{"compound": "KB3S5", "space_group": "No. 1", "system": "-2.4% uniaxial strain along [010]", "method": "r2SCAN+D3(BJ)", "energy relative to the unstrained cell [meV/atom]": 5.260, "uniaxial stress, positive in tension [GPa]": -3.522}
{"compound": "Sn2GaSbS5", "space_group": "R3m", "method": "SOGGA", "remark": "doubtful: it includes the strain energy of another functional's geometry", "formation energy [eV per atom]": -0.34}
{"compound": "Cs2KYNb2O8", "space_group": "No. 156", "method": "mTASK", "mean electron effective mass [electron masses]": 1.17}
{"compound": "ordered Sn0.25Ge1.75C", "space_group": "No. 156", "system": "+0.5% uniaxial strain along [11-20]", "method": "PET-MAD-S 1.6 (machine-learned potential)", "volume [Å³ per atom]": 15.9}
{"compound": "NaLaAuP", "space_group": "F-43m", "method": "DFT (r2SCAN)", "mean lattice thermal conductivity at 300 K [W/(m K)]": 1.049, "mean lattice thermal conductivity at 300 K with a single isotope of each element [W/(m K)]": 1.049}
{"compound": "VMn2Ga", "space_group": "I4/mmm", "method": "r2SCAN+rVV10", "remark": "doubtful", "density of states within about 0.4 eV of the Fermi level [states/eV per atom]": 0.470, "spin polarisation near the Fermi level [%]": 3.79, "largest spin moment on one atom [μB]": 3.439, "measured": "VMn2Ga (Fm-3m): ordered moment -1.28 μB (for Mn, 295 K, neutron diffraction at room temperature)"}
{"compound": "Zr4TiIn", "space_group": "No. 123", "method": "DFT (r2SCAN)", "remark": "without LO-TO splitting", "highest zone-center phonon frequency [cm⁻¹]": 220}
{"compound": "MgCd3S3Se", "space_group": "No. 6", "method": "optB88-vdW", "hole mass (harmonic mean over directions) [m_e]": 0.362}
{"compound": "In3GaN2Sb2", "space_group": "No. 8", "method": "DFT (PBEsol)", "calculated band gap [eV]": 0.00}
{"compound": "Cd6HgTe7", "space_group": "R3m", "method": "DFT (r2SCAN)", "lowest optical phonon at the zone centre (negative if imaginary) [cm⁻¹]": 15.07, "mean lattice thermal conductivity at 300 K [W/(m K)]": 2.273, "lattice thermal conductivity across the c axis at 300 K [W/(m K)]": 2.405, "lattice thermal conductivity along the c axis at 300 K [W/(m K)]": 2.010, "mean lattice thermal conductivity at 300 K with a single isotope of each element [W/(m K)]": 2.297}
{"compound": "ordered In0.8Al0.2N", "space_group": "No. 119", "method": "hybrid DFT (HSE06)", "formation energy [eV per atom]": -0.18}
{"compound": "SnGe7", "space_group": "Pmm2", "method": "rSCAN", "remark": "doubtful: it includes the strain energy of another functional's geometry", "formation energy [eV per atom]": 0.03}
{"compound": "zinc metasilicate ilmenite", "system": "-0.75% uniaxial strain along [1-100]", "method": "DFT (PBEsol)", "remark": "without LO-TO splitting", "highest zone-center phonon frequency [cm⁻¹]": 773}
{"compound": "PbSiO4", "space_group": "P2/c", "system": "on the lattice of SnSiO4", "method": "hybrid DFT (HSE06)", "calculated smallest direct gap [eV]": 3.192}
{"compound": "ordered MgS0.6Te0.4", "space_group": "No. 44", "method": "PBEsol+D3(BJ)", "volume [Å³ per atom]": 26.0}
{"compound": "stannite-type copper zinc germanium sulfide", "system": "+0.8% uniaxial strain along [001]", "method": "hybrid DFT (HSE06)", "lattice constant a [Å]": 5.292, "lattice constant c [Å]": 10.82, "density [g/cm³]": 4.311, "mean distance to the nearest neighbour [Å]": 2.277, "shortest distance from S to its first shell of neighbours [Å]": 2.244, "longest distance from S to its first shell of neighbours [Å]": 2.367, "measured": "unstrained Cu2ZnGeS4 (I-42m): a = 5.342 Å (reported as stannite, Cu/Zn disorder likely, X-ray diffraction); unstrained Cu2ZnGeS4 (stannite, I-42m): density 4.354 g/cm³ (300 K, X-ray)"}
{"compound": "YScO4", "space_group": "No. 8", "system": "+1% biaxial strain in the (010) plane", "method": "DFT (r2SCAN)", "static dielectric constant": 13.1}
{"compound": "TaCo2Al", "space_group": "No. 123", "method": "hybrid DFT (HSE06)", "density of states within about 0.2 eV of the Fermi level [states/eV per atom]": 0.433, "mean Fermi velocity [10⁵ m/s]": 6.706}
{"compound": "ordered MgS0.5Se0.5", "space_group": "No. 156", "method": "HSE06+BSE", "refractive index at 589 nm with excitons": 2.355}
{"compound": "MgRhSb", "space_group": "No. 216", "method": "mBEEF", "formation energy [eV per atom]": -0.66}
{"compound": "SrGaTaSe5", "space_group": "No. 15", "method": "DFT (r2SCAN)", "formation energy [eV per atom]": -1.09}
{"compound": "RbMgAuSe2", "space_group": "P2/c", "system": "on the lattice of KMgAuSe2", "method": "hybrid DFT (HSE06)", "calculated smallest direct gap [eV]": 3.230}
{"compound": "Zr2InZn", "space_group": "P4/mmm", "method": "DFT (PBEsol)", "resistivity times mean free path, ρλ (mean over directions) [10⁻¹⁶ Ω m²]": 13.61, "resistivity times mean free path, ρλ (in the basal plane) [10⁻¹⁶ Ω m²]": 10.65, "Poisson's ratio (Hill average)": 0.312, "longitudinal speed of sound in a polycrystal [km/s]": 4.670, "transverse speed of sound in a polycrystal [km/s]": 2.439, "elastic Debye temperature [K]": 302.1}
{"compound": "Co2Fe7", "space_group": "No. 162", "method": "HSEsol", "density of states within about 0.2 eV of the Fermi level [states/eV per atom]": 0.888}